First-principles data

In experiments on unstrained Ti (P63/mmc), the volume is 17.64 Å³/atom (diffraction). According to PBEsol, alpha-titanium [P6_3/mmc, #194] ([1-100] axis strained uniaxially by -2.4%) has an average volume per atom of 16.6 Å³/atom.

At the SOGGA level, RhNiZn2 [P4/mmm] shows an average volume per atom of 12.3 Å³/atom.

In experiments on unstrained PbO2 (Pbcn), the volume is 13.49 Å³/atom (diffraction). According to HSE12+SOC, α-lead(IV) oxide [Pbcn, #60] ([100] axis strained uniaxially by +1%) has an average volume per atom of 13.3 Å³/atom.

At the PBEsol+D3(BJ) level, Na2InAlS4 [I-4] (remark: doubtful: it relaxed to a cell whose proportions differ from the given one's by over 8%) shows an average volume per atom of 22.6 Å³/atom.